RbTl2InBr4 [P2/m]
functional: DFT (PBEsol)
remark: doubtful
hole effective mass (harmonic mean over directions): 0.328 m_0

Zr₂Zn₃Al [Pmm2, No. 25]
functional: r2SCAN meta-GGA
density: 6.517 g/cm^3
mean distance to the closest neighbouring atom: 2.626 Å
length of lattice vector a: 3.230 Å
unit-cell edge length b: 4.303 Å
cell parameter along the c axis: 7.434 Å
avg. NN distance at the Al site (3 neighbors): 2.495 Å

Y₂WMo [P4mm, No. 99]
functional: DFT (PBEsol)
volume per atom: 22.2 A^3/atom

Ruddlesden-Popper Ba₂SnO₄, -1.6% biaxial strain in the (001) plane
functional: r2SCAN meta-GGA
static k value: 16.1

Pt2Ge3S2Se3 [R3m], at 0.5 GPa
functional: PET-OMat-S (machine-learned potential)
wavenumber of the lowest-lying optical phonon at the Brillouin zone centre (negative if imaginary): -87.30 1/cm

Ta2WMoP4 [P3m1]
functional: DFT (PBEsol)
near-Fermi-level density of states (DOS, window half-width ≈ 0.2 eV): 0.416 states/eV per atom
GH: 141.3 GPa
Young's modulus (Voigt–Reuss–Hill average): 351.8 GPa
elastic modulus C11: 331.7 GPa
elastic modulus C12: 133.7 GPa
elastic modulus C13: 179.5 GPa

WRu₄Al₃ [P4/mmm, No. 123]
functional: SCAN
volume per atom: 13.5 A^3/atom

Nb₃W₅ [Im3̄m, No. 229], on the lattice of V3W5
functional: DFT (PBEsol)
near-Fermi-level density of states (DOS, window half-width ≈ 0.2 eV): 0.417 states/eV per atom

Zr₄CN₂O [P2/m, No. 10]
functional: MACE-MPA-0 (machine-learned potential)
remark: without LO-TO splitting
highest-frequency Γ mode without LO–TO splitting: 520 1/cm

Na₃VO₄ [P4̄3m, No. 215]
functional: vdW-DF
heat of formation: -2.46 eV/atom
experimental value: Na3VO4 (phase not stated): formation enthalpy -1756 kJ/mol (hexagonal)

SrMg₂P₂O₈ [R3̄, No. 148]
functional: r2SCAN meta-GGA
remark: doubtful
hole effective mass (harmonic mean over directions): 2.429 m_0

Zr₃C₂As [P6₃/mmc, No. 194]
functional: PET-OMat-S (machine-learned potential)
heat of formation: -1.01 eV/atom

K₂CoO₂F [P3̄m1, No. 164]
functional: DFT (PBEsol)
heat of formation: -1.62 eV/atom

TiNiGa [P6̄2m, No. 189], +0.5% biaxial strain in the (10-10) plane
functional: HSE06 hybrid DFT
near-Fermi-level density of states (DOS, window half-width ≈ 0.2 eV): 0.327 states/eV per atom
total energy per atom referenced to zero strain: 0.466 meV per atom
mean in-plane stress σ∥ (positive = tensile): 1.280 GPa

Ti₂Pt₂GeSi [P4̄m2, No. 115], +2.4% biaxial strain in the (001) plane
functional: DFT-LDA
calculated Eg (direct): 0.752 eV

Er₃InC [Pm3̄m, No. 221], on the lattice of Er3InO
functional: HSE06 hybrid DFT
near-Fermi-level density of states (DOS, window half-width ≈ 0.2 eV): 0.076 states/eV per atom
spin polarisation of the electronic states near the Fermi level: 3.99 %
max. atomic spin moment ms: 2.982 μ_B

RbKPdBr₄ [Pmmm, No. 47], at 6 GPa
functional: HSE06 hybrid DFT
calculated energy band gap: 2.27 eV

V₂Co₃ [Immm, No. 71], at 12 GPa
functional: DFT (PBEsol)
volume per atom: 10.5 A^3/atom

Zn3CdO2Se2 [C2]
functional: SevenNet-0 (machine-learned potential)
elastic Debye temperature θD: 252.9 K

Ga2Se2Te [R3m], on the lattice of Sb2Se2Te
functional: r²SCAN+rVV10
wavenumber of the lowest-lying optical phonon at the Brillouin zone centre (negative if imaginary): -147.8 1/cm

LiScSTe [P3m1, No. 156], on the lattice of LiLuSTe
functional: HSE06 hybrid DFT
mean distance to the closest neighbouring atom: 2.586 Å
avg. NN distance at the Sc site (3 neighbors): 2.642 Å

BaAuO₂ [P6₃/mmc, No. 194]
functional: DFT-LDA
near-Fermi-level density of states (DOS, window half-width ≈ 0.2 eV): 1.507 states/eV per atom

NaBa2AgBr6 [R3]
functional: MACE-MPA-0 (machine-learned potential)
heat of formation: -1.83 eV/atom

LaCaSi₄ [I4̄m2, No. 119]
functional: SOGGA
volume per atom: 20.4 A^3/atom

Fe4TiSi3 [P4/mmm]
functional: DFT (PBEsol)
remark: without LO-TO splitting
highest-frequency Γ mode without LO–TO splitting: 476 1/cm

GaNbO₄ [Pnc2, No. 30]
functional: PET-MAD-S 1.6 (machine-learned potential)
volume per atom: 10.6 A^3/atom
experimental value: GaNbO4 (C2): volume 12.59 Å³/atom (diffraction)

La₂AlSn [Amm2, No. 38]
functional: MACE-MPA-0 (machine-learned potential)
heat of formation: -0.63 eV/atom

Y₃AlN [Pm3̄m, No. 221]
functional: DFT (PBEsol)
heat of formation: -1.03 eV/atom

Ca₃CuAg₂ [P4/mmm, No. 123]
functional: PET-MAD-S 1.6 (machine-learned potential)
remark: without LO-TO splitting
highest-frequency Γ mode without LO–TO splitting: 189 1/cm

NiAlGe [F4̄3m, No. 216], at 16 GPa
functional: HSE06 hybrid DFT
near-Fermi-level density of states (DOS, window half-width ≈ 0.2 eV): 0.252 states/eV per atom
mean Fermi speed: 11.60 10⁵ m/s

HfNb₂Ni₆Ga₃ [Immm, No. 71]
functional: HISS
calculated energy band gap: 0.00 eV

AlNbMo₄ [P3̄m1, No. 164]
functional: HSE06 hybrid DFT
near-Fermi-level density of states (DOS, window half-width ≈ 0.2 eV): 0.582 states/eV per atom
GH: 81.31 GPa
Young's modulus (Voigt–Reuss–Hill average): 218.0 GPa
elastic modulus C11: 360.8 GPa
elastic modulus C12: 194.5 GPa
elastic modulus C13: 140.7 GPa